Calculated properties

formula & symmetry & observed & theory & energy of formation [eV per atom] \\
\hline
ScTa4C5 & I4/m & - & DFT (r2SCAN) & -0.8 \\
In2Zn3Te6 & Cm, no. 8 & - & DFT (r2SCAN) & -0.5 \\
Al2MgSiN4 & I-42m, no. 121 & - & DFT (r2SCAN) & -1.5 \\
Ta2Se3 & P21/m & - & DFT (r2SCAN) & -0.9 \\
Y5Hf3N8 & R-3m & - & DFT (r2SCAN) & -2.0 \\
Rb3AuSi4 & Pmmn & - & DFT (r2SCAN) & -0.2 \\
TbFeO3 & R-3 & TbFeO3 (Pnma): formation enthalpy -1384 kJ/mol (compiled experimental thermochemistry) & r²SCAN+U & -2.7 \\
Pb3CdTm2 & Cmmm, no. 65 & - & DFT (r2SCAN) & -0.4 \\
InBa2O3I & P4/nmm, no. 129 & - & DFT (r2SCAN) & -2.4 \\
OsP4 & C2221, no. 20 & - & DFT (r2SCAN) & -0.4 \\
Y4C7 & P21/c, no. 14 & - & DFT (r2SCAN) & -0.5 \\
VTiN & P4/nmm, no. 129 & - & DFT (r2SCAN) & -1.3 \\
scheelite-type Mo2YLiO8 & I-4, no. 82 & - & hybrid DFT (HSE06) & -2.4 \\
Be2GeSiP4 & I-4 & - & hybrid DFT (HSE06) & -0.4 \\
In7Ca & Fm-3m, no. 225 & - & DFT (r2SCAN) & -0.2 \\
SnSc2Te4 & C2/m, no. 12 & - & DFT (r2SCAN) & -1.1 \\
TlKO2 & P63/mmc, no. 194 & - & DFT (r2SCAN) & -1.2 \\
ZnCN2 & R-3m & - & r²SCAN+rVV10 & -0.1 \\
IrTi3O & Cmcm, no. 63 & - & DFT (r2SCAN) & -1.6 \\
CuY2Se & Cmcm, no. 63 & - & r²SCAN+rVV10 & -1.2 \\
ordered Hf0.2Zr0.8N & R-3m, no. 166 & - & DFT (r2SCAN) & -2.0 \\
ordered MgTe0.75Se0.25 & Pmm2, no. 25 & - & r²SCAN+rVV10 & -1.1 \\
NiSrSi3 & I4mm, no. 107 & - & DFT (r2SCAN) & -0.4 \\
Mo2Sc & Fd-3m, no. 227 & - & DFT (r2SCAN) & 0.0 \\